With LDA, we obtain for Cl<sub>6</sub>NaPb<sub>2</sub>Rb (space group P4/mmm) (P = 1.5 GPa) a lattice constant a of 5.401 Å, a lattice constant c of 10.84 Å, a density of 3.864 g/cm³, a mean distance to the nearest neighbour of 2.919 Å, a shortest distance from Cl to its first shell of neighbours of 2.694 Å and a longest distance from Cl to its first shell of neighbours of 2.725 Å.
With GGA-PBEsol, we obtain for 2H-gallium(III) phosphide (+1% uniaxial deformation along [11-20]) a lattice constant a of 3.832 Å, a lattice constant c of 6.307 Å, a density of 4.144 g/cm³, a mean distance to the nearest neighbour of 2.351 Å, a shortest distance from P to its first shell of neighbours of 2.351 Å and a longest distance from P to its first shell of neighbours of 2.362 Å. In experiments on GaP (P63mc), a = 3.839, c = 6.34 Å (nanostructure, powder X-ray diffraction). In experiments on unstrained GaP (zinc-blende, F-43m), the density is 4.129 g/cm³ (X-ray density from lattice constant).
With GGA-PBEsol, we obtain for ordered HgTe<sub>0.5</sub>S<sub>0.5</sub> (space group R-3m) a lattice constant a of 4.030 Å, a lattice constant c of 20.28 Å, a density of 9.795 g/cm³ and a mean distance to the nearest neighbour of 2.830 Å.
Calculations on CuPt-ordered GaP<sub>0.5</sub>As<sub>0.5</sub> with GGA-PBE yield a lattice constant a of 3.976 Å, a lattice constant c of 19.49 Å, a density of 4.579 g/cm³ and a mean distance to the nearest neighbour of 2.411 Å.
With GGA-PBEsol, we obtain for Al<sub>4</sub>HgNi (space group R-3m) (-2% equibiaxial strain in (0001)) a lattice constant a of 4.054 Å, a lattice constant c of 21.57 Å, a density of 5.958 g/cm³, a mean distance to the nearest neighbour of 2.427 Å, a shortest distance from Hg to its first shell of neighbours of 2.658 Å and a longest distance from Hg to its first shell of neighbours of 2.879 Å.
Calculations on BiSbO3 (space group R-3) with r²SCAN yield a lattice constant a of 6.377 Å, a lattice constant c of 13.60 Å, a density of 7.879 g/cm³ and a mean distance to the nearest neighbour of 2.101 Å.
Calculations on glaserite K<sub>3</sub>NaO<sub>8</sub>S<sub>2</sub> (P = 7.5 GPa) with GGA-PBEsol yield a lattice constant a of 5.392 Å, a lattice constant c of 6.973 Å, a density of 3.143 g/cm³, a mean distance to the nearest neighbour of 1.758 Å, a shortest distance from K to its first shell of neighbours of 2.463 Å and a longest distance from K to its first shell of neighbours of 2.695 Å. Measurements on K3NaO8S2 (aphthitalite, P-3m1) at ambient pressure find a density of 2.66 g/cm³. Measurements on K3NaO8S2 (P-3m1) at ambient pressure find a = 5.68, c = 7.309 Å (diffraction).
With GGA-PBEsol, we obtain for La-123 (La-123) a lattice constant a of 3.869 Å, a lattice constant b of 3.916 Å, a lattice constant c of 11.67 Å, a density of 6.726 g/cm³ and a mean distance to the nearest neighbour of 2.100 Å. Experiment gives it a = 3.923, c = 11.782 Å (La-123 structure, X-ray diffraction, on the paper's own axes).
With rev-vdW-DF2, we obtain for SnGe4S3Te2 (space group R3m) (-1.5% uniaxial strain along [1-100]) a lattice constant a of 3.988 Å, a lattice constant c of 51.79 Å, a density of 5.260 g/cm³, a mean distance to the nearest neighbour of 2.683 Å, a shortest distance from Te to its first shell of neighbours of 2.794 Å and a longest distance from Te to its first shell of neighbours of 3.198 Å.
With GGA-PBE, we obtain for AlGa<sub>2</sub>In<sub>3</sub>N<sub>6</sub> (space group Cm) (-0.5% uniaxial deformation along [001]) a lattice constant a of 12.46 Å, a lattice constant b of 3.374 Å, a lattice constant c of 8.034 Å, a density of 6.055 g/cm³, a mean distance to the nearest neighbour of 2.014 Å and a shortest distance from N to its first shell of neighbours of 1.905 Å.
With r²SCAN+D3(BJ), we obtain for Cd<sub>2</sub>MgO<sub>4</sub>Sn (space group Amm2) (+2% uniaxial deformation along [010]) a lattice constant a of 3.698 Å, a lattice constant b of 7.031 Å, a lattice constant c of 9.203 Å, a density of 5.994 g/cm³, a mean distance to the nearest neighbour of 2.049 Å and a shortest distance from Mg to its first shell of neighbours of 1.950 Å.
Calculations on Li<sub>4</sub>Mg (space group C2/m) (+3% equibiaxial strain in (001)) with GGA-PBEsol yield a lattice constant a of 14.38 Å, a lattice constant b of 5.079 Å, a lattice constant c of 2.955 Å, a density of 0.820 g/cm³, a mean distance to the nearest neighbour of 2.911 Å and a shortest distance from Li to its first shell of neighbours of 2.845 Å.